Computed values

r2SCAN run on SrCu2O3 (space group Cmmm) finished: average DOS within approximately ±0.4 eV of the Fermi level = 0.298 states/eV per atom
HSEsol run on calcium cadmium germanide CaCdGe (space group P4/nmm) finished: average volume per atom = 23.2 Å³ per atom
HSE06 run on magnesium cadmium mercury telluride MgCdHg4Te6 (space group P3m1) finished: computed lowest direct band-gap energy E_dir = 0.415 eV
PBEsol run on LaThN2I (space group P21/m), at 1 GPa finished: computed E_gap = 1.93 eV
PBEsol run on aluminum arsenide AlAs, at 1.5 GPa (remark: without LO-TO splitting) finished: maximum zone-center phonon frequency (no LO-TO splitting) = 362 cm-1 [lab value: AlAs (zinc blende, F-43m) at ambient pressure: highest zone-centre phonon 363 cm⁻¹ (Raman)]
r2SCAN run on Hf2GaC (space group R3m) finished: average volume per atom = 16.3 Å³ per atom
r²SCAN+SOC run on intermetallic TiAlCo2 (space group P4/mmm) (remark: doubtful) finished: excess enthalpy over a mechanical mixture of Pm-3m TiCo and Pm-3m AlCo = -44.37 meV per atom
rSCAN run on TiAl (space group Pnma) finished: average DOS within approximately ±0.4 eV of the Fermi level = 0.624 states/eV per atom